We ran PET-OMat-S (machine-learned potential) on Ag3Pd [I4/mmm] (remark: without LO-TO splitting) and found that its highest Γ-point phonon frequency is 173 1/cm.

We ran DFT-PBEsol on tetragonal Pd5Au2Cu [No. 139] (remark: without LO-TO splitting) and found that its highest Γ-point phonon frequency is 231 1/cm.

When HfZrSn [I4mm] is calculated with DFT-PBEsol (remark: without LO-TO splitting), the highest Γ-point phonon frequency is 191 1/cm.

When CoSi2 [I4/mcm] is calculated with hybrid DFT (HSE06) (remark: without LO-TO splitting), the highest Γ-point phonon frequency is 444 1/cm.

When cubic Ca2PdAu [No. 225] (biaxial ε_∥ = +0.5%, (110) plane) is calculated with DFT-PBEsol (remark: without LO-TO splitting), the highest Γ-point phonon frequency is 215 1/cm.

When monoclinic In2BaCl2Br2 [No. 12] (keeping the In2PbCl2Br2 lattice) is calculated with rVV10 (remark: without LO-TO splitting), the highest Γ-point phonon frequency is 205 1/cm.

When orthorhombic CsCdZn3As3 [No. 25] is calculated with DFT-PBEsol (remark: without LO-TO splitting), the highest Γ-point phonon frequency is 211 1/cm.

When orthorhombic Ba2Sr3Pd [No. 71] (biaxial ε_∥ = -1.6%, (001) plane) is calculated with DFT-PBEsol (remark: without LO-TO splitting), the highest Γ-point phonon frequency is 152 1/cm.

We ran DFT-PBEsol on Y2BiSbTe6 [Pm] (remark: without LO-TO splitting) and found that its highest Γ-point phonon frequency is 161 1/cm.

When tetragonal GdIr2Ga2 [No. 139] (uniaxially strained by -1% along [001]) is calculated with hybrid DFT (HSE06) (remark: without LO-TO splitting), the highest Γ-point phonon frequency is 265 1/cm.

We ran DFT (r2SCAN) on monoclinic Pt5Ge [No. 12] (remark: without LO-TO splitting) and found that its highest Γ-point phonon frequency is 246 1/cm.

We ran DFT-PBEsol on orthorhombic Rb2NaAgTiS4 [No. 21] (keeping the Rb2NaAgTiSe4 lattice) (remark: without LO-TO splitting) and found that its highest Γ-point phonon frequency is 408 1/cm.

When trigonal CsTl2I3 [No. 164] is calculated with DFT-PBEsol (remark: without LO-TO splitting), the highest Γ-point phonon frequency is 82 1/cm.

When SrCuGe [P63/mmc] (+1.6% biaxial strain in the (11-20) plane) is calculated with BEEF-vdW (remark: without LO-TO splitting), the highest Γ-point phonon frequency is 203 1/cm.

We ran GFN1-xTB (tight binding) on tetragonal PbSe2 [No. 140] (biaxial ε_∥ = +0.75%, (001) plane) (remark: without LO-TO splitting) and found that its highest Γ-point phonon frequency is 300 1/cm.

When cubic TiRh3 [No. 221] (uniaxially strained by +3% along [001]) is calculated with DFT-PBEsol (remark: without LO-TO splitting), the highest Γ-point phonon frequency is 220 1/cm.

We ran DFT-PBEsol on hexagonal MnAu5 [No. 189] ([0001], [1-100] shear strain component = +6.75%) (remark: without LO-TO splitting) and found that its highest Γ-point phonon frequency is 181 1/cm.

We ran DFT-PBEsol on orthorhombic RhPtAl2 [No. 47] (remark: without LO-TO splitting) and found that its highest Γ-point phonon frequency is 394 1/cm.

We ran MACE-MPA-0 (machine-learned potential) on orthorhombic AuCuS [No. 63] (remark: without LO-TO splitting) and found that its highest Γ-point phonon frequency is 332 1/cm.

We ran DFT-PBEsol on MgGa2Se2Te2 [C2] (remark: without LO-TO splitting) and found that its highest Γ-point phonon frequency is 266 1/cm.

When rhombohedral CdGa4As4Se [No. 160] is calculated with DFT-PBEsol (remark: without LO-TO splitting), the highest Γ-point phonon frequency is 267 1/cm.

We ran PET-MAD-S 1.6+D3(BJ) (machine-learned potential) on rhombohedral ordered Ga0.5Al0.5P0.5As0.5 [No. 160] (remark: without LO-TO splitting) and found that its highest Γ-point phonon frequency is 428 1/cm.

When wurtzite CdO [No. 186] is calculated with rev-vdW-DF2 (remark: without LO-TO splitting), the highest Γ-point phonon frequency is 438 1/cm. In experiments on CdO (rocksalt, Fm-3m), the highest zone-centre phonon is 262 cm⁻¹ (infrared measurements).

We ran MACE-MPA-0 (machine-learned potential) on rhombohedral Cs2RbNi3H9 [No. 166] (remark: without LO-TO splitting) and found that its highest Γ-point phonon frequency is 1363 1/cm.